Simulation summary

orthorhombic perovskite ScAlO3 / DFT-HSE06 / volume 9.2 Å³ per atom [experimental value: volume = 9.30 Å³/atom (diffraction)]
LiHoSe2 (space group R-3m) / r2SCAN+rVV10 / volume 22.4 Å³ per atom
Cu2MgGeSe4 (space group I-42m) / HSE06+D3 / volume 21.8 Å³ per atom
Hf5ZrN6 (space group C2/m) / DFT-r2SCAN / volume 11.7 Å³ per atom
CuAu-ordered CuGaSe2 / r2SCAN+rVV10 / volume 21.5 Å³ per atom [experimental value: CuGaSe2 (I-42d): volume = 21.76 Å³/atom (293 K, diffraction)]
La2Sc3Ga4 (space group P2_1/c) / r2SCAN+rVV10 / volume 23.5 Å³ per atom
Zr35Ti36NiAl36 (space group R-3m) / DFT-r2SCAN / volume 18.4 Å³ per atom
RbCd(NO2)3 (space group R3) / r2SCAN+rVV10 / volume 13.6 Å³ per atom [experimental value: volume = 14.11 Å³/atom (diffraction)]